Calculated properties

With DFT (PBEsol), we obtain for TiNiAl₆ (C2) (-2.4% uniaxial strain along [100]) a density of states within about 0.4 eV of the Fermi level of 0.403 states/eV per atom, an energy relative to the unstrained cell of 4.385 meV/atom and a uniaxial stress, positive in tension of -4.117 GPa.

Calculations on corundum-type In₂O₃ (R3̄c) (+6.75% shear strain between [1-100] and [11-20]) with DFT (r2SCAN) yield a calculated band gap of 1.68 eV. As measured, unstrained In2O3 (corundum type, R-3c) has a band gap of 3.0 eV (approximate).

With MACE-MPA-0 (machine-learned potential), we obtain for Ag₈Sn₂Sb (C2/m) a volume of 21.1 Å³ per atom.

With DFT (r2SCAN), we obtain for ScTi₂AsO₆ (R3) a volume of 11.9 Å³ per atom.

With rSCAN, we obtain for ZrVN₂ (P3m1) a density of states within about 0.4 eV of the Fermi level of 0.583 states/eV per atom.

Calculations on C₈H₂₈F₆N₂O₄V₂ (P1̄) (at 1 GPa) with r2SCAN+D3(BJ)+SOC yield a largest spin moment on one atom of 1.031 μB and a largest orbital moment on one atom, in size of 0.012 μB.

With DFT (PBEsol), we obtain for Ni₂PdCuIn₈ (P422) a formation energy of -0.19 eV per atom.

Calculations on Ga₄TeSe₃ (R3m) with SevenNet-0+D3(BJ) (machine-learned potential) yield a volume of 25.9 Å³ per atom.

With DFT (r2SCAN), we obtain for Hf11Ru (Immm) a lattice constant a of 4.776 Å, a lattice constant b of 7.398 Å, a lattice constant c of 14.46 Å, a density of 13.42 g/cm³, a mean distance to the nearest neighbour of 2.854 Å and a shortest distance from Ru to its first shell of neighbours of 2.674 Å.

With rev-vdW-DF2, we obtain for BaSnO2 (Pmmn) a volume of 24.0 Å³ per atom.

Calculations on MgZn₃S₂Se₂ (R3m) with DFT (r2SCAN) yield a volume of 21.9 Å³ per atom.

With PET-OMat-S (machine-learned potential), we obtain for Al₃B₃N₃SbP₂ (P31m) (+1.5% biaxial strain in the (0001) plane) an energy relative to the unstrained cell of 5.927 meV/atom and a mean in-plane stress, positive in tension of 4.992 GPa.

With mBEEF, we obtain for 1T-NbSe₂ (+2.4% uniaxial strain along [11-20]) a density of states within about 0.2 eV of the Fermi level of 0.625 states/eV per atom and a mean Fermi velocity of 4.362 10⁵ m/s.

With hybrid DFT (HSE06), we obtain for Ir₆Cu₃AlIn₂ (C2/m) a calculated band gap of 0.00 eV.

With hybrid DFT (HSE06), we obtain for Zr₂Ni₃Si₄ (P3̄m1) a density of states within about 0.2 eV of the Fermi level of 0.282 states/eV per atom.

With hybrid DFT (HSE06), we obtain for beta-MoGe₂ (I4/mmm) a volume of 14.8 Å³ per atom. Experiment gives MoGe2 (Pnma) a volume of 15.65 Å³/atom (diffraction).

With vdW-DF-cx, we obtain for WReTe4 (Pmmn) a density of states within about 0.4 eV of the Fermi level of 0.351 states/eV per atom.

With vdW-DF-cx, we obtain for Y₄CoPtPd (P2/m) a density of states within about 0.4 eV of the Fermi level of 0.723 states/eV per atom.

Calculations on Y2CoTiO6 (R-3) with WC yield a density of states within about 0.2 eV of the Fermi level of 0.594 states/eV per atom, a spin polarisation near the Fermi level of -99.44 % and a largest spin moment on one atom of 2.463 μB.

Calculations on SrTiP2O8 (P-3m1) with LAK yield a mean electron effective mass of 1.29 electron masses.

Calculations on Sc3InAlN5 (R3m) with HSEsol yield a calculated band gap of 1.91 eV.

With TM, we obtain for NbSn₂ (Fddd) (remark: doubtful: it includes the strain energy of another functional's geometry) a formation energy of -0.30 eV per atom.

Calculations on Cu₂AlGaTe₄ (Pc) with hybrid DFT (HSE06) yield a calculated smallest direct gap of 1.522 eV. Measurements on Cu2AlGaTe4 (alloy, I-42d) find a band gap of 1.42 eV (nanostructure).

With PET-MAD-S 1.6 (machine-learned potential), we obtain for TaTi₂Mo₁₃ (P4/mmm) a lowest optical phonon at the zone centre (negative if imaginary) of 118.5 cm⁻¹.